First-principles data

crystal & space group & case & lab value & method & remark & result \\
\hline
ZnAg2TiS4 & I-4 & - & - & OFR2 & - & hole eff. mass (directional harmonic avg.) 1.042 m_0 \\
TiNbAl4 & Amm2 & - & - & PBEsol & - & longitudinal sound speed in the polycrystalline material 7.432 km s⁻¹; polycrystalline shear wave velocity 4.456 km s⁻¹; Debye temperature from elastic constants 586.1 K \\
In4Al4NAs7 & R3m & at 3 GPa & - & revTPSS & - & theoretical electronic band gap 0.00 eV \\
LuBiO3 & R-3 & at 6 GPa & - & PBEsol & - & volume 13.8 Å³ per atom \\
beta-anhydrous oxalic acid & - & at 4 GPa & C2H2O4 (P21/c) at ambient pressure: volume = 9.65 Å³/atom (192 K, diffraction) & r2SCAN+D3(BJ) & - & volume 8.0 Å³ per atom \\
PtAgCu & I4mm & on the lattice of AuAgCu & - & PBEsol & - & e-ph resistivity at 300 K (I ∥ ab) 3.637 micro-ohm cm; e-ph resistivity at 300 K (I ∥ c) 4.881 micro-ohm cm; electron-phonon coupling constant λ 0.168; electron mean free path at 300 K 24.33 nm \\
TiNiCuAl & F-43m & at 4 GPa & - & HSE06 & - & lowest optical-branch frequency at the BZ center (negative for an imaginary mode) 140.4 cm^-1 \\
SbGa3N3As & Cm & - & - & MS-B86bl & - & theoretical Eg^dir 0.194 eV \\
Mn5SSe3Te & R3m & on the lattice of Zn5SSe3Te & - & r2SCAN & - & net magnetization 2.48 μB/atom \\
NbPd4 & I4/m & - & - & LDA & doubtful: it includes the strain energy of another functional's geometry & ΔEf -0.37 eV/atom \\
MoNiGa & I4mm & - & - & MACE-MPA-0 (machine-learned potential) & - & lowest optical-branch frequency at the BZ center (negative for an imaginary mode) 123.5 cm^-1 \\
cubic ruthenium ditelluride & - & at 1 GPa & RuTe2 (pyrite, Pa-3) at ambient pressure: a = 6.391 Å, density = 9.066 g/cm³ & r2SCAN & - & a-axis length 6.422 Å; ρ 8.934 g cm⁻³; average nearest-neighbor distance 2.659 Å; shortest Te nearest-neighbour distance 2.659 Å; longest Te–neighbour distance in the first coordination sphere 2.821 Å; volumetric strain -0.811 % \\
Ca2VAsO7 & Cm & +1% uniaxial strain along [100] & - & mBEEF & - & strain energy per atom 0.286 meV atom⁻¹; uniaxial stress (+ tensile, − compressive) 0.643 GPa \\
NiAl4 & R-3m & - & - & r2SCAN & - & electrical resistivity at 300 K 5.6 micro-ohm cm \\
SrCa2Zn2Ga2 & R-3m & - & - & r2SCAN+SOC & doubtful: it includes the strain energy of another functional's geometry & ΔEf -0.42 eV/atom \\
Ca2ZnNi2 & C2/m & - & - & HISS & - & theoretical electronic band gap 0.00 eV \\
NbW & Amm2 & - & - & LAK & doubtful & N(E) within ~0.2 eV of EF 0.696 states/eV per atom \\
Cu2ZnGeSeS2Te & Cm & - & - & GAM & - & formation energy referenced to the Cm phases of Cu2ZnGeS3Te and Cu2ZnGeSe3Te 10.05 meV atom⁻¹ \\
SrB2Se4 & Cccm & - & - & PBEsol & - & lowest optical-branch frequency at the BZ center (negative for an imaginary mode) 44.84 cm^-1; average high-frequency dielectric constant 6.092; direction-averaged lattice contribution to the thermal conductivity at 300 K 4.138 W/(m·K); direction-averaged lattice contribution to the thermal conductivity at 300 K with every element isotopically pure 4.364 W/(m·K); directionally averaged long-wavelength refractive index 2.468 \\
InGa2Al3As6 & P3m1 & - & - & PBEsol & doubtful & lattice thermal conductivity parallel to c (300 K) 11.28 W/(m·K) \\
LaFeF6 & Fm-3m & -1.6% biaxial strain in the (110) plane & - & r2SCAN & - & lowest optical-branch frequency at the BZ center (negative for an imaginary mode) -60.82 cm^-1 \\
ε-tantalum(III) nitride & P-62m & at 4 GPa & TaN (P-62m) at ambient pressure: volume = 11.34 Å³/atom (diffraction) & vdW-DF3-opt2 & - & volume 11.2 Å³ per atom \\
Ge2In2STe4 & P-3m1 & - & - & LDA & - & ΔEf -0.21 eV/atom \\
KNaCa2Cl2Br4 & Amm2 & - & - & SevenNet-0 (machine-learned potential) & - & ΔEf -2.11 eV/atom \\